{"compound": "YRuGa intermetallic", "space_group": "#187", "method": "PET-OMAD-S (machine-learned potential)", "average volume per atom [A^3/atom]": 19.0}
{"compound": "scandium silicide Sc4Si3", "space_group": "#220", "method": "r2SCAN meta-GGA", "electronic DOS in a window of about ±0.4 eV centered on the Fermi energy [states/eV per atom]": 0.457, "highest zone-center phonon frequency of the computed cell [cm-1]": 339.0}
{"compound": "ordered ScOI0.75Br0.25", "space_group": "#8", "method": "HSE06+D3(BJ)", "remark": "doubtful: the cell and its end members may not have kept one structure", "mixing energy relative to ScOI and ScOBr in the C2/m structure [meV per atom]": -6.367}
{"compound": "ordered In0.25Ga0.75P0.75Sb0.25", "space_group": "#156", "system": "+1.6% biaxial strain in the (11-20) plane", "method": "AM05", "average volume per atom [A^3/atom]": 24.1}
{"compound": "ordered Cs0.5Rb0.5PbF3", "space_group": "#6", "method": "HSE06 hybrid DFT", "ΔE_f [eV per atom]": -2.53}
{"compound": "CdPSeO2", "space_group": "#12", "method": "HSE06+D3", "lowest Γ-point phonon frequency excluding acoustic modes (imaginary reported as negative) [cm-1]": 18.77}
{"compound": "ordered Mg0.4Cd0.6S0.4Te0.6", "space_group": "#44", "method": "DFT (PBEsol)", "m_h* (harmonic average over directions) [m_e]": 0.490, "G_H [GPa]": 14.41, "polycrystalline Young's modulus (Hill) [GPa]": 39.05, "Hill-averaged Poisson ratio": 0.355, "speed of sound (longitudinal, polycrystalline) [km/s]": 3.695}
{"compound": "GaAl4Sb5", "space_group": "I-4", "method": "MACE-MPA-0 (machine-learned potential)", "average volume per atom [A^3/atom]": 29.9}
{"compound": "Co2NiAl2 intermetallic", "space_group": "#160", "method": "RPA@PBEsol", "remark": "doubtful: it includes the strain energy of another functional's geometry", "ΔE_f [eV per atom]": -0.29}
{"compound": "sodium lanthanum selenide NaLaSe2", "space_group": "#166", "method": "DFT (PBEsol)", "calculated density [g/cm³]": 4.797, "mean nearest-neighbour (NN) spacing [Å]": 3.005, "unit cell dimension a [Å]": 4.329, "lattice parameter c [Å]": 20.47, "mean distance between the lanthanum site and the 6 closest atoms [Å]": 2.983, "lab value": "a = 4.35, c = 20.808 Å (powder X-ray diffraction)"}
{"compound": "Cu2GeS2Te", "space_group": "#44", "system": "+1% uniaxial strain along [010]", "method": "HSE06 hybrid DFT", "computed bandgap [eV]": 1.11}
{"compound": "magnesium gallium sulfide Mg2Ga2S5", "space_group": "#164", "method": "r²SCAN+D3(BJ)", "lowest Γ-point phonon frequency excluding acoustic modes (imaginary reported as negative) [cm-1]": 42.30}
{"compound": "10H-ZnS", "space_group": "P63mc", "system": "+0.75% biaxial strain in the (11-20) plane", "method": "DFT (PBEsol)", "static dielectric constant κ": 9.1, "lab value": "unstrained ZnS (zincblende, F-43m): static permittivity 8.1"}
{"compound": "zirconium titanium silver nitride ZrTi2AgN", "space_group": "#123", "method": "MGGAC", "electronic DOS in a window of about ±0.2 eV centered on the Fermi energy [states/eV per atom]": 0.778}
{"compound": "Hg4BeSe4Te", "space_group": "#44", "method": "HSE06 hybrid DFT", "computed bandgap [eV]": 0.20}
{"compound": "yttrium tantalum arsenide YTaAs", "space_group": "#139", "system": "+1.5% biaxial strain in the (001) plane", "method": "DFT (PBEsol)", "average volume per atom [A^3/atom]": 20.3}